Calculated properties

Experiment gives Ca2 N2 Zn1 (I4/mmm) a band gap of 1.6 eV (crystalline Ca2 N2 Zn1, powder). HSE06@PBE gives tetragonal Ca2 N2 Zn1 (I4/mmm) a calculated bandgap energy of 1.82 eV.